Simulation summary

* Au3Sn2 (space group Fdd2), (010) surface, 3.5 Å film: TM near-Fermi-level density of states (DOS, window half-width ≈ 0.2 eV) 0.510 states/eV per atom
* Nb₂Mo₅W (space group Immm, #71): MACE-MPA-0 (machine-learned potential) cell volume per atom 16.3 Å³ per atom
* scheelite-type scandium orthovanadate, vanadium-site Te, 1 in 4: DFT-PBEsol calculated max. energy gap near EF 2.310 eV, calculated energy gap between occupied and unoccupied states 0.000 eV; vs experiment: undoped ScVO4 (I41/amd): optical gap = 3.49 eV (77 K, lowest band of the luminescence excitation spectrum)
* rhombohedral lithium metaniobate (space group R3c, #161), Nb-site Cd, 1 in 8: DFT-PBEsol calculated energy gap between occupied and unoccupied states 0.000 eV